## Hf5SiN8 [F-43m]
PBEsol results
remark: doubtful
one-third of the trace of the high-frequency dielectric tensor: 9.848
long-wavelength index of refraction (isotropic average): 3.138

## ordered Mg<sub>0.5</sub>Cd<sub>0.5</sub>Te [P3m1, No. 156], under 8 GPa
PBEsol results
one-third of the trace of the high-frequency dielectric tensor: 6.905
long-wavelength index of refraction (isotropic average): 2.628

## ordered CdS<sub>0.75</sub>Se<sub>0.25</sub> [P3m1, No. 156]
PBEsol results
remark: doubtful
one-third of the trace of the high-frequency dielectric tensor: 6.935
long-wavelength index of refraction (isotropic average): 2.633
measured: CdS0.75Se0.25 (alloy, P63mc): refractive index = 2.32 (film, transmission)

## Au<sub>2</sub>WS<sub>4</sub> [P-42m, No. 111]
PBE+D3(BJ) results
remark: doubtful
one-third of the trace of the high-frequency dielectric tensor: 7.226
long-wavelength index of refraction (isotropic average): 2.688

## layered alpha-lithium aluminium oxide, biaxially strained by -1.2% in the (0001) plane
r2SCAN results
one-third of the trace of the high-frequency dielectric tensor: 2.905

## rock-salt lithium chloride
LDA results
one-third of the trace of the high-frequency dielectric tensor: 3.101
long-wavelength index of refraction (isotropic average): 1.761
birefringence (n<sub>e</sub> − n<sub>o</sub>): 0.000
measured: electronic permittivity = 2.75 (optical), refractive index = 1.662 (NaCl type, at 589 nm, 291 K)

## hexagonal La2O3 [P-3m1]
LDA results
one-third of the trace of the high-frequency dielectric tensor: 4.786
measured: electronic permittivity = 4 (from refractive index squared)

## Al<sub>3</sub>PAsSb [P3m1, No. 156]
PBEsol results
remark: doubtful
one-third of the trace of the high-frequency dielectric tensor: 10.18
long-wavelength index of refraction (isotropic average): 3.191